First-principles data

Formula & Space group & System & Method & Remark & Result & experimental value \\
\hline
titanium zirconium nitride TiZr$_5$N$_6$ & P$\bar{6}$m2, No. 187 & - & PBEsol & - & electronic density of states near the Fermi level (within about 0.4 eV) 0.292 states/eV per atom & - \\
ruthenium nickel germanide RuNiGe$_2$ & Pmn2$_1$, No. 31 & at 5 GPa & r2SCAN & - & theoretical energy gap 0.0 eV & - \\
AlBN$_2$ & P$\bar{4}$m2, No. 115 & +2% biaxial strain in the (110) plane & PBEsol & - & strain along the (110) plane normal -1.944 % & - \\
Ba2HfZrO6 & P4/mmm & - & PBEsol & - & conduction-band effective mass 0.48 mₑ & - \\
Mn$_3$SbO$_4$F$_3$ & R3, No. 146 & - & PBE+U & - & lattice constant a 14.85 angstrom; unit-cell parameter c 3.882 angstrom & - \\
Cs2PdI6 & I4/mmm & -1% biaxial strain in the (001) plane & HSE06@PBE & - & theoretical minimum direct band gap 1.192 eV & - \\
NbMo$_7$ intermetallic & C2/m, No. 12 & - & MACE-MPA-0 (machine-learned potential) & - & VRH shear modulus G 108.6 GPa; Hill Young's modulus E$_H$ 291.0 GPa; ν (Hill average) 0.340; polycrystalline longitudinal sound velocity 6.720 km s⁻¹; S-wave velocity of the polycrystalline material 3.309 km s⁻¹; Debye characteristic temperature from elastic data 438.9 K & - \\
Au$_4$BN$_2$Cl & P4/mmm, No. 123 & - & PBE & - & electronic density of states near the Fermi level (within about 0.2 eV) 0.186 states/eV per atom & - \\
Se (selenium) & P3$_1$21, No. 152 & - & PBE & - & theoretical minimum direct band gap 0.481 eV & smallest direct gap = 1.95 eV (at an unstated temperature) \\
indium aluminum antimonide InAlSb$_2$ & Amm2, No. 38 & - & PBE+D3 & doubtful: it includes the strain energy of another functional's geometry & E$_{form}$ 0.0 eV per atom & - \\
rutile TiO2 & P42/mnm & +0.75% biaxial strain in the (001) plane & PBEsol & - & lattice constant a 4.633 angstrom; unit-cell parameter c 2.933 angstrom; theoretical density 4.214 g/cm³; ⟨d$_{NN}$⟩ 1.946 angstrom; distance from oxygen to the closest atom in its first coordination shell 1.946 angstrom; largest O–ligand distance in the first coordination shell 1.996 angstrom & unstrained TiO2 (rutile, P42/mnm): a = 4.593 Å, density = 4.23 g/cm³ (natural mineral) \\
In$_2$SiS & R3m, No. 160 & - & HSE03 & - & theoretical energy gap 0.0 eV & - \\
CoNiGeSi & Pmn21 & - & PBE & - & V/N 13 Å³/atom & - \\
InGa4AlAs6 & P3m1 & - & MACE-MPA-0 (machine-learned potential) & - & bulk modulus K 61 GPa & - \\
Ru$_3$Co$_3$Ni intermetallic & R3m, No. 160 & -1.5% uniaxial strain along [0001] & MACE-MPA-0 (machine-learned potential) & - & energy difference ΔE with respect to the unstrained lattice 3.162 meV atom⁻¹; uniaxial stress σ (positive in tension) -5.437 GPa & - \\
europium tin nitride EuSnN$_2$ & P3m1, No. 156 & -1% biaxial strain in the (10-10) plane & PBE & - & magnetic moment 1.7 μB per atom & - \\
keatite (silica) & P4$_3$2$_1$2, No. 96 & - & PBEsol & - & V/N 14 Å³/atom & volume = 13.22 Å³/atom (293 K, diffraction) \\
Co$_3$Cu intermetallic & C2/m, No. 12 & - & PBEsol & - & magnetic moment 1.2 μB per atom & - \\
Zn2HfSnO6 & R3 & -2% biaxial strain in the (0001) plane & HSE06@PBE & - & theoretical minimum direct band gap 4.681 eV & - \\
cadmium manganese telluride CdMn$_3$Te$_4$ & P$\bar{3}$m1, No. 164 & +3% uniaxial strain along [11-20], other dimensions held & PBE & not the ground state & electronic density of states near the Fermi level (within about 0.2 eV) 0.554 states/eV per atom; degree of spin polarisation around E$_F$ 24.28 %; highest spin moment of any atom 4.024 μB; energy difference ΔE with respect to the unstrained lattice 4.407 meV atom⁻¹; uniaxial stress σ (positive in tension) 2.017 GPa & - \\
platinum palladium silicide Pt$_3$PdSi$_4$ & Pm, No. 6 & -1.6% biaxial strain in the (001) plane & PET-OMat-S (machine-learned potential) & - & V/N 15 Å³/atom & - \\
CrB (chromium monoboride) & Cmcm, No. 63 & +0.8% biaxial strain in the (001) plane & PBEsol & - & electronic density of states near the Fermi level (within about 0.2 eV) 0.686 states/eV per atom; average electron speed at the Fermi level 3.336 10⁵ m/s; energy difference ΔE with respect to the unstrained lattice 2.143 meV atom⁻¹; avg. in-plane stress (+ = tension) 5.246 GPa & - \\
HfZrC2 & R-3m & -3.6% uniaxial strain along [1-100], other dimensions held & PBE & - & ⟨d$_{NN}$⟩ 2.278 angstrom; distance from zirconium to the closest atom in its first coordination shell 2.295 angstrom; largest Zr–ligand distance in the first coordination shell 2.337 angstrom & - \\
WS$_2$ (tungsten disulfide) & - & two-dimensional (2D) nanosheet & WC & - & lowest optical phonon frequency at Γ (imaginary shown as negative) 293.4 1/cm & - \\